DFT results

## 2H-zinc(II) selenide
DFT-LDA results
calculated band gap: 1.41 eV
experiment: band gap = 2.8 eV (wurtzite, 0 K, direct)

## rock-salt calcia
HSE06 hybrid DFT results
calculated band gap: 5.32 eV
experiment: band gap = 6.9 eV (direct, from optical data)

## ScAgCr$_2$O$_8$ (#119), external pressure of 2.5 GPa
M06 results
calculated band gap: 2.73 eV

## Ba2AlTaO6 (Fm-3m)
HSEsol results
calculated band gap: 5.22 eV

## cubic antiperovskite Mg$_3$NSb
DFT-LDA results
calculated band gap: 0.84 eV
experiment: Mg3NSb (Pm-3m): smallest direct gap = 1.3 eV (film, 295 K, optical absorption onset)

## hexagonal close-packed argon, external pressure of 8 GPa
PBE0-1/3 results
calculated band gap: 12.83 eV
experiment: Ar (solid) at ambient pressure: band gap = 14.2 eV (ionization to conduction band bottom)

## ordered Mg$_{0.6}$Cd$_{0.2}$Hg$_{0.2}$Se$_{0.2}$Te$_{0.8}$ (#8)
DFT (PBEsol) results
calculated band gap: 1.02 eV

## CuNbVO$_6$ (#1)
PBEsol+DMFT results
calculated band gap: 2.11 eV

## LaCu2InO4 (P-3m1), +3% biaxial strain in the (0001) plane, other dimensions held
HISS+SOC results
calculated band gap: 2.10 eV

## ordered ScP$_{0.25}$As$_{0.75}$ (#65), [010] axis strained uniaxially by +3%
DFT (PBEsol) results
calculated band gap: 0.00 eV

## Co$_3$Ag$_2$Ru$_3$ (#156)
HSE12s results
remark: not the ground state
calculated band gap: 0.00 eV

## TiPtZn (#129)
HSE06 hybrid DFT results
calculated band gap: 0.00 eV

## Mg4IrPtSi2 (P-6m2)
DFT (PBEsol) results
calculated band gap: 0.00 eV

## cadmium germanium diphosphide chalcopyrite
BEEF-vdW results
calculated band gap: 0.62 eV
experiment: band gap = 1.72 eV (chalcopyrite, 298 K, direct)

## Sc2C (Fd-3m), on the lattice of Hf2C
DFT-LDA results
calculated band gap: 0.00 eV

## Cd$_2$TlPN$_4$ (#31)
HSE06 hybrid DFT results
calculated band gap: 0.88 eV

## HfTi$_2$Pt$_4$As$_4$ (#121)
HSE06 hybrid DFT results
calculated band gap: 1.33 eV

## wurtzite AlN (P63mc), +0.75% shear strain between [0001] and [1-100]
MN12-L results
calculated band gap: 5.29 eV
experiment: unstrained AlN (2H, P63mc): band gap = 6.2 eV (direct)

## KTlGeCl$_5$Br (#44)
HSE06 hybrid DFT results
calculated band gap: 2.70 eV

## Ge$_2$N$_2$O (#36)
r2SCAN meta-GGA results
calculated band gap: 3.39 eV

## YTeBr (#59), (001) plane strained biaxially by -1%
DFT-LDA results
calculated band gap: 1.16 eV

## AgCu$_2$PS$_4$ (#31), (001) plane strained biaxially by +0.8%
HSE06 hybrid DFT results
calculated band gap: 2.39 eV

## kotulskite (palladium monotelluride) (#194)
N12 results
calculated band gap: 0.00 eV
experiment: band gap = 0 eV (NiAs type, a metal, no gap)

## LaNiBi (#216)
HISS+SOC results
calculated band gap: 0.33 eV

## ordered Ta$_{0.5}$Nb$_{0.5}$As$_2$ (#8), [001] axis strained uniaxially by +3%
LDA (VWN) results
calculated band gap: 0.00 eV

## RuZr (R-3m)
HSE06 hybrid DFT results
calculated band gap: 0.00 eV

## B2AsN (P-4m2), +1.5% biaxial strain in the (001) plane, other dimensions held
GFN1-xTB (tight binding) results
calculated band gap: 1.95 eV

## SnHgS$_2$ (#5)
HSE06 hybrid DFT results
calculated band gap: 0.56 eV

## In$_2$Al$_2$NAs$_3$ (#156)
DFT (PBEsol) results
calculated band gap: 0.00 eV

## GaAl$_2$As$_3$ (#119)
PBE0 results
remark: doubtful: the k-mesh, or the interpolation on it, may be too coarse
calculated band gap: 2.68 eV

## ordered Cd$_{0.5}$Mg$_{0.5}$Se$_{0.25}$Te$_{0.75}$ (#160)
DD-RSH-CAM results
calculated band gap: 2.39 eV

## LiBaSb (#194)
HSE06 hybrid DFT results
calculated band gap: 1.29 eV